First-principles data

LDA gives AlGaSe3 (R32) a cell volume per atom of 20.6 Å^3/atom.

r²SCAN predicts that cesium nickel chloride (P6$_3$/mmc, no. 194) (under uniaxial strain of +1.2% in the [0001] direction) has a cell volume per atom of 26.9 Å^3/atom. As measured, unstrained CsNiCl3 (P63/mmc) has a volume of 25.93 Å³/atom (100 K, diffraction).

LDA predicts that palladium disulfide (P6$_3$/mmc, no. 194) has a cell volume per atom of 19.3 Å^3/atom. In the lab, PdS2 (Pbca) shows a volume of 18.99 Å³/atom (diffraction).

r²SCAN gives AlB2N3 (Cmc21) (-0.8% biaxial strain in the (010) plane) a cell volume per atom of 7.1 Å^3/atom.